Simulation summary

Calculations on vanadium nickel germanide (VNi2Ge) (space group P21/m) with BEEF-vdW (remark: doubtful: it includes the strain energy of another functional's geometry) yield a ΔH_f of -0.21 eV/atom.
Calculations on C20H17ClN2O4 (space group P1) (at 4 GPa) with PBEsol0 yield a computed band gap of 4.73 eV.
With r2SCAN, we obtain for LiSb3O4F2 (space group Amm2) (remark: doubtful: two programs disagree under PBEsol) an electron band mass of 0.67 m0.
Calculations on B2 TiRu (space group Pm-3m) with AM05 yield a volume per atom of 14.1 Å3/atom. In experiments on it, the volume is 14.42 Å³/atom (diffraction).